Calculated properties

1. ScGaAlN₃(11-20) surface (space group P3m1, #156), 6.4 Å thick film: DFT-PBE ionization potential (IP) 4.63 eV
2. Pb₂SSe (space group P4/nmm, #129): DFT (LDA) volume per atom 26.9 A^3/atom
3. Fe₃Sn(110) surface (space group Fm-3m, #225), 4.2 Å thick film: DFT-r2SCAN (remark: doubtful: it includes the strain energy of another functional's geometry) surface formation energy 1.28 J/m²
4. rhombohedral potassium niobium oxide, K-site Sr (SrK), sublattice concentration 1/7: DFT-r2SCAN (remark: doubtful: it includes the strain energy of another functional's geometry) energy of substitution -2.42 eV
5. Cd₄P₆ICl (space group C2, #5): PET-OMAD-S (machine-learned potential) bulk modulus B0 47 GPa
6. indium(II) telluride (space group P-6m2, #187): SevenNet-0+D3(BJ) (machine-learned potential) volume per atom 35.4 A^3/atom [lab value: InTe (Fm-3m): volume 29.22 Å³/atom (diffraction)]
7. FeB-type hafnium monosilicide(010) surface, 9.4 Å thick film: rev-vdW-DF2 work function φ 3.78 eV
8. titanium monosilicide(110) surface (space group Fm-3m, #225), 10.7 Å thick film: DFT-PBEsol surface formation energy 2.20 J/m²
9. SiGeO₄(110) surface (space group C222₁, #20), 10.0 Å thick film: DFT-PBEsol (remark: doubtful) z_max − z_min of the slab's atomic positions 6.593 angstrom
10. MoGeSi (space group I4mm, #107): DFT-PBEsol bulk modulus B0 199 GPa
11. GeBi₂Te₄ (space group R-3m, #166), free-standing 2D crystal, 1-layer slab: DFT (LDA) ionization potential (IP) 5.42 eV
12. rhombohedral lanthanum aluminum oxide(11-20) surface, 5.4 Å thick film: PBE0 ionization potential (IP) 7.19 eV
13. GeSiCSn (space group P3m1), neutral Si vacancy (next to 1 C), 32-atom cell: DFT-r2SCAN theoretical occupied-unoccupied gap 0.000 eV
14. PbSn₂SSe₂(10-10) surface (space group P-3m1, #164), 3.6 Å thick film: DFT-PBE ionization potential (IP) 4.42 eV
15. WMoTe₄ (space group P2₁/m, #11), neutral vacancy on the Mo sublattice (VMo), 24-atom host supercell: PBE+D3(BJ) N(E) within ~0.4 eV of EF 0.439 states/eV per atom
16. Au₅CuSn₆ (space group P-3m1, #164): PBE+D3(BJ) (remark: doubtful: it includes the strain energy of another functional's geometry) formation energy from the elements -0.11 eV per atom